Calculated properties

* trigonal Ni₂In₃ (space group P3̄m1, No. 164), 4 GPa: PBE+SOC density of states N(E) averaged over approximately EF ± 0.2 eV 0.318 states/eV per atom
* monoclinic CoAu₂Cu (space group C2/m, No. 12), (100) biaxial strain, ε = +1%: revPBE density of states N(E) averaged over approximately EF ± 0.2 eV 0.923 states/eV per atom, mean Fermi velocity ⟨vF⟩ 2.798 10⁵ m/s, spin polarisation near the Fermi level -70.39 %, maximum spin magnetic moment on a single atom 1.726 Bohr magnetons
* trigonal CdZn₅S₄Se₂ (space group P3m1, No. 156), +1.6% strain along [11̄00], no Poisson relaxation: MACE-MPA-0+D3(BJ) (machine-learned potential) E_strain 1.780 meV atom⁻¹, σ (uniaxial, tension positive) 1.627 GPa
* WMoTe₄, atomically thin sheet, ε_biax = -2% in plane: Stillinger-Weber (force field) min. optical phonon freq. at Γ (imag. as negative) 88.08 cm^-1
* Fe5Co3 (space group Im-3m), +1.6% biaxial strain in the (001) plane: DFT (LDA) density of states N(E) averaged over approximately EF ± 0.2 eV 0.417 states/eV per atom, spin polarisation near the Fermi level -26.21 %, maximum spin magnetic moment on a single atom 2.760 Bohr magnetons
* orthorhombic Sc₃GaN₄ (space group Pmmm, No. 47): DFT-PBEsol lattice constant a 3.123 Å, lattice parameter b 4.452 Å, unit-cell parameter c 6.193 Å, volumetric mass density 5.025 g/cm3, mean distance to the closest neighbouring atom 2.187 Å
* hexagonal-diamond Ge (space group P6₃/mmc, No. 194), +3% strain along [112̄0], no Poisson relaxation: rev-vdW-DF2 (remark: without LO-TO splitting) ω_max(Γ) 262 cm^-1; vs measured: unstrained Ge (4-layer polytype, P63/mmc): highest zone-centre phonon 299 cm⁻¹ (powder, Raman)
* wurtzite BeS, 20 GPa: DFT-PBE static relative permittivity 6.7
* rhombohedral BaSrHfZrO₆ (space group R3̄m, No. 166), uniaxially strained by -2% along [11̄00]: PET-MAD-S 1.6 (machine-learned potential) mean atomic volume 14.3 A^3/atom
* anti-NiAs-type NbN, (0001) in-plane biaxial strain of +2.4%, no out-of-plane cell relaxation: DFT-PBEsol mean distance to the closest neighbouring atom 2.225 Å, shortest N nearest-neighbour distance 2.225 Å, maximum first-shell bond length around nitrogen 2.225 Å
* Ta3NbV4O20 (space group Pm): DFT (r2SCAN) magnetization M 0.00 μB/atom
* orthorhombic YAl₇N₈ (space group Cmmm, No. 65): SevenNet-0 (machine-learned potential) mean atomic volume 9.3 A^3/atom
* trigonal WCrS₂Se₂ (space group P3m1, No. 156), (0001) biaxial strain, ε = -3%: vdW-DF-cx E_strain 27.40 meV atom⁻¹, average of the two in-plane principal stresses (tension taken as positive) -8.460 GPa
* trigonal GeSi₃C₄ (space group P3m1, No. 156), +1.5% strain along [0001], no Poisson relaxation: WC mh* (harmonic average over directions) 0.567 m_0
* trigonal In₃AlPAs₃ (space group P3m1, No. 156): PBE+D3 formation energy -0.30 eV per atom
* tetragonal Ba₃ZrSn₂O₉ (space group P4/mmm, No. 123): SevenNet-l3i5 (machine-learned potential) (remark: without LO-TO splitting) ω_max(Γ) 667 cm^-1
* tetragonal Mg₃PdCu₈ (space group P4̄m2, No. 115): revPBE (remark: doubtful: it includes the strain energy of another functional's geometry) formation energy -0.14 eV per atom
* wurtzite CdS, (0001) biaxial strain, ε = -2.4%: WC min. optical phonon freq. at Γ (imag. as negative) 38.45 cm^-1
* trigonal CdZnSSe (space group P3m1, No. 156): DFT (r2SCAN) calculated bandgap 1.64 eV; vs measured: Cd0.5Zn0.5S0.5Se0.5 (wurtzite, P63mc): band gap 2.43 eV (film, 300 K, optical transmission)
* rhombohedral TlFeO₃ (space group R3̄c, No. 167), (101̄0) biaxial strain, ε = -2%: revTPSS magnetization M 0.61 μB/atom
* B2 VRu (space group Pm-3m): DFT-PBEsol volumetric mass density 9.623 g/cm3, mean distance to the closest neighbouring atom 2.573 Å, lattice constant a 2.971 Å, ⟨dNN⟩ (V site, 8-fold coordination) 2.573 Å; vs measured: a = 3.003 Å (polycrystal, X-ray diffraction)
* tetragonal RuNi (space group P4/mmm, No. 123), +3% [001]/[100] shear strain: DFT (r2SCAN) (remark: without LO-TO splitting) ω_max(Γ) 246 cm^-1
* wurtzite MnN: CHGNet 0.3.0 (machine-learned potential) mean atomic volume 9.9 A^3/atom
* orthorhombic TiPdSi₂ (space group Pmmm, No. 47): PET-OMat-S (machine-learned potential) min. optical phonon freq. at Γ (imag. as negative) 75.05 cm^-1
* tetragonal Fe₄Ni (space group I4/mmm, No. 139): revPBE magnetization M 2.15 μB/atom; vs measured: Fe0.8Ni0.2 (alloy): saturation moment per atom 2.22 μB
* tetragonal Hg₂Cr₃O₈ (space group P4bm, No. 100): PBE+U magnetization M 0.15 μB/atom
* orthorhombic TiMo (space group Cmmm, No. 65), +1.12% [100]/[010] shear strain: DFT-PBEsol min. optical phonon freq. at Γ (imag. as negative) 175.1 cm^-1
* W2MoReS8 (space group P3m1), at 8 GPa: PBE+D3(BJ) volumetric strain -9.454 %
* tetragonal HgMnTe₂ (space group P4̄m2, No. 115), (001) biaxial strain, ε = +1.5%: HSE03 magnetization M 0.00 μB/atom
* trigonal HfZr₂Ti₃N₆ (space group P3m1, No. 156), (112̄0) biaxial strain, ε = -0.5%: DFT-PBE density of states N(E) averaged over approximately EF ± 0.4 eV 0.379 states/eV per atom, E_strain 0.948 meV atom⁻¹, average of the two in-plane principal stresses (tension taken as positive) -2.638 GPa
* AlN: DFT (LDA) calculated bandgap 4.20 eV; vs measured: band gap 6.2 eV (adamantine, 300 K)
* rhombohedral Zr₂Ti₂VN₅ (space group R3m, No. 160): DFT-PBEsol formation energy -1.75 eV per atom